Computed values

According to r²SCAN, HfClF3 (Pnma) has a density ρ of 6.76 g/cm^3 and an E_coh per atom of 5.54 eV per atom.
According to GGA-PBE, Os2Ta2Ti (I4/mmm, no. 139) has a magnetization M of 0.0 μB per atom.
At the r²SCAN level, ScZrF6 (R-3m) shows an energy advantage of parallel spin alignment over the best alternative arrangement of -1.2 meV per magnetic atom.
According to r²SCAN, GaRu4Ta2Tm (P4/mmm, no. 123) (remark: 4f moments left out) has a magnetization M of 0.0 μB per atom.
According to HSE, LiAlSe2 (Pmc21) has an E_f of -1.2 eV per atom.
According to r²SCAN+U, VMnCsO4 (P63, no. 173) has a magnetization M of 0.0 μB per atom.
According to r²SCAN+U, Cr2KF6 (P212121, no. 19) has a maximum local magnetic moment of 3.05 μ_B, a net magnetization of 0.00 T and an energy advantage of parallel spin alignment over the best alternative arrangement of -2 meV per magnetic atom.
At the HSE level, LuAgSe2 (P-3m1) shows a calculated E_g of 1.9 eV.
At the r²SCAN level, ZnNiFe4B4 (Pmm2, no. 25) shows an E_f of -0.2 eV per atom.
At the GGA-PBE level, Ti2Co (I4/mmm) shows a mean atomic volume of 14 Å³ per atom. In experiments on Ti2Co (Fd-3m), the volume is 12.70 Å³/atom (diffraction).
According to GGA-PBE, ZnPd2Zr (Fm-3m, no. 225) has a B_0 of 142 GPa.
At the GGA-PBEsol level, AlZr (R-3m, no. 166) shows a calculated E_g of 0.0 eV. Experimentally, AlZr (Cmcm) has a band gap of 0 eV (metallic, no gap).